crystal & symmetry & system & experiment & functional & remark & maximum zone-center phonon frequency (no LO-TO splitting) [cm-1] \\
\hline
CsCl-type CoSi & Pm-3m, no. 221 & (001) plane strained biaxially by -1.5% & unstrained CoSi (B20 cubic, P213): highest zone-centre phonon 423.4 cm⁻¹ (single crystal, 40 K, inelastic neutron scattering) & PET-OMat-S (machine-learned potential) & without LO-TO splitting & 276 \\